tetragonal SrCaCu₂O₄ in P4/mmm, No. 123, -2% biaxial strain in the (110) plane; PET-OMat-S (machine-learned potential); volume: 12.4 Å³/atom
CuAlCl2Br2 in Cm, +2% uniaxial strain along [010], other dimensions held; PBE+D3(BJ) (remark: doubtful); hole mass (harmonic mean over directions): 2.888 m_e
orthorhombic HfZrW₂P₄ in Pmm2, No. 25, -2.25% biaxial strain in the (010) plane, other dimensions held; r2SCAN; mean in-plane stress, positive in tension: -11.12 GPa
orthorhombic NaTaO₃ in Pnma, No. 62, +2% uniaxial strain along [001], other dimensions held; PBE; energy relative to the unstrained cell: 3.161 meV/atom; uniaxial stress, positive in tension: 4.535 GPa
ZnSn2GeO4 in Cm, at 8 GPa; rev-vdW-DF2; volume: 13.4 Å³/atom
triclinic Ag₂CuHgAs₂S₆ in P1, No. 1; PET-OMat-S (machine-learned potential); volume: 22.4 Å³/atom
Li6NiPb2 in P-62m; PBEsol; density: 5.290 g/cm³; mean distance to the nearest neighbour: 2.700 Å; lattice constant a: 7.692 Å; lattice constant c: 3.154 Å; mean distance from the Ni site to its 11 nearest neighbours: 2.721 Å
tetragonal ordered Mg₀.₅Zn₀.₅O in P4̄m2, No. 115, +5.4% shear strain between [100] and [001]; HSE06@PBE; theoretical band gap: 3.78 eV; vs experiment: Mg0.5Zn0.5O (alloy): band gap = 4.5 eV (film)
trigonal K₃As₅O₉ in P31m, No. 157; PBE; volume: 21.7 Å³/atom
monoclinic SnGeSiO₆ in P2, No. 3; rigid-ion Morse (force field); lowest optical phonon at the zone centre (negative if imaginary): -38.52 cm⁻¹
Zn2PI, sheet; PBEsol; mean in-plane Young's modulus of the sheet: 61.38 N/m
trigonal TiTaNbC₃ in P3m1, No. 156; PBE; density of states within about 0.2 eV of the Fermi level: 0.306 states/eV per atom
tetragonal ordered Sn₀.₅Ge₀.₂₅Si₀.₂₅ in P4̄m2, No. 115, +1% biaxial strain in the (001) plane; MACE-MPA-0 (machine-learned potential); lowest optical phonon at the zone centre (negative if imaginary): 66.22 cm⁻¹
tetragonal Ge₃C in P4̄m2, No. 115; LDA; volume: 16.5 Å³/atom
SnSi2GeO8 in P2; PBEsol; energy of formation: -2.19 eV/atom
trigonal Se in P3₁21, No. 152; AM05; bulk modulus: 16 GPa; vs experiment: bulk modulus = 9.097 GPa
orthorhombic TaSiCSn in Pmm2, No. 25, at 10 GPa; PET-OMat-S (machine-learned potential); volume: 15.9 Å³/atom
monoclinic ordered WSe₀.₂₅Te₁.₇₅ in Pm, No. 6, +1.5% biaxial strain in the (001) plane; PBE+D3(BJ); volume: 24.5 Å³/atom
In2PAs in I-42d, +1.6% biaxial strain in the (100) plane; PBEsol; energy relative to the unstrained cell: 3.219 meV/atom; mean in-plane stress, positive in tension: 1.196 GPa
Fe in Fm-3m; EAM (force field); volume: 11.7 Å³/atom; vs experiment: Fe (Im-3m): volume = 11.77 Å³/atom (300 K, diffraction)
defect chalcopyrite ZnGa₂Se₄ in I4̄, No. 82, +3% biaxial strain in the (001) plane; PBE (remark: doubtful); mean electronic relative permittivity: 7.619; long-wavelength refractive index (mean over directions): 2.760
hexagonal Fe₂Mo in P6₃/mmc, No. 194; PBEsol (remark: doubtful); energy of formation: -0.07 eV/atom
tetragonal TiIn in P4/mmm, No. 123; r2SCAN; energy of formation: -0.25 eV/atom
WMo₂S₆, two-dimensional structure; HSE06@PBE; theoretical band gap: 2.43 eV
ThCr2Si2-type KNi₂Se₂ in I4/mmm, No. 139; r2SCAN; theoretical band gap: 0.00 eV; vs experiment: band gap = 0 eV (metallic, no gap)
rhombohedral LaAgO₂ in R3̄m, No. 166; optB88-vdW; elastic constant C33: 185.7 GPa; elastic constant C44: 7.60 GPa; Poisson's ratio (Hill average): 0.389
trigonal Cr₅Te₈ in P3̄m1, No. 164; PBE; lattice constant a: 7.861 Å; lattice constant c: 6.147 Å; density: 6.465 g/cm³; mean distance to the nearest neighbour: 2.725 Å
Hg4CI4 in I4/mmm; r2SCAN; density of states within about 0.2 eV of the Fermi level: 0.327 states/eV per atom
Ir2NiAg2Cu7 in Pmm2; MACE-MPA-0 (machine-learned potential); bulk modulus: 139 GPa
monoclinic H₄MgO₂BrCl in Cm, No. 8; PBE; energy of formation: -1.31 eV/atom
rhombohedral Rb₂ZnSeSO₆ in R3̄m, No. 166; PBEsol; energy of formation: -1.50 eV/atom
tetragonal CuZnS₂ in P4̄m2, No. 115; r2SCAN (remark: doubtful: it includes the strain energy of another functional's geometry); energy of formation: -0.57 eV/atom